Calculated properties

We ran rVV10 on Al2B2N3As (Pmm2) (remark: doubtful) and found that its directional harmonic mean hole mass ⟨1/m_h*⟩⁻¹ is 0.411 m_0.
We ran r²SCAN on zirconium molybdenum silicide (ZrMoSi4) (P2) and found that its E_f is -0.4 eV per atom.
We ran GFN1-xTB (tight binding) on GeSi3 (C2/m) (-1.5% uniaxial strain along [100]) and found that its computed direct band gap is 0.589 eV.
When IrCoNi2Si4 (Pm) (+1.5% biaxial strain in the (001) plane) is calculated with GFN1-xTB (tight binding) (remark: doubtful: it relaxed to a cell whose proportions differ from the given one's by over 8%), the elastic strain energy is 3.724 meV per atom and the mean in-plane stress σ_∥ (positive = tensile) is 2.754 GPa.
When YGa2InN4 (I-4m2) is calculated with HSE03, the computed direct band gap is 1.242 eV.
We ran PET-OMAD-S (machine-learned potential) on K4P3Cl3 (Cm) (remark: doubtful: it relaxed to a cell whose proportions differ from the given one's by over 8%) and found that its E_f is -1.0 eV per atom.
When ScLaCrGa6 (F-43m) is calculated with GGA-PBE, the average DOS within approximately ±0.2 eV of the Fermi level is 0.479 states/eV per atom, the degree of spin polarisation around E_F is 36.91 % and the largest local magnetic moment (spin contribution) is 2.060 μB.
When intermetallic MnFe2Pt3Ni6 (Pmm2) (+1.2% biaxial strain in the (100) plane) is calculated with GGA-PBEsol, the net spin moment is 1.2 μ_B/atom.
We ran GGA-PBE on zinc indium nitride (Zn2InN) (Cmcm) and found that its E_f is 0.2 eV per atom.
When Ga2In4Sb3As3 (P-4m2) (+1% uniaxial strain along [110]) is calculated with PET-OMAD-S (machine-learned potential), the V/N is 29 A^3/atom.
We ran HSE06 on ZrHfSiO6 (P3m1) (on the lattice of HfZrTiO6) and found that its computed electronic band gap is 3.9 eV.
We ran GGA-PBE on ceria (CeO2) and found that its C44 is 44.79 GPa, its Hill-averaged Poisson ratio is 0.330, its speed of sound (longitudinal, polycrystalline) is 6.111 km s⁻¹, its transverse sound velocity v_t of the polycrystalline aggregate is 3.078 km s⁻¹ and its θ_D from the mean sound velocity is 429.5 K. As measured, it has a C44 of 60 GPa (fluorite, single crystal, 298 K), a Poisson's ratio of 0.311 (cubic), a longitudinal speed of sound of 6.357 km/s (cubic fluorite, ceramic, ultrasonic time of flight in Paris-Edinburgh press), a transverse speed of sound of 3.39 km/s (cubic fluorite, ceramic, ultrasonic time of flight in Paris-Edinburgh press) and a Debye temperature of 455 K (polycrystal, calorimetric, T^3 term of the heat capacity below 10 K).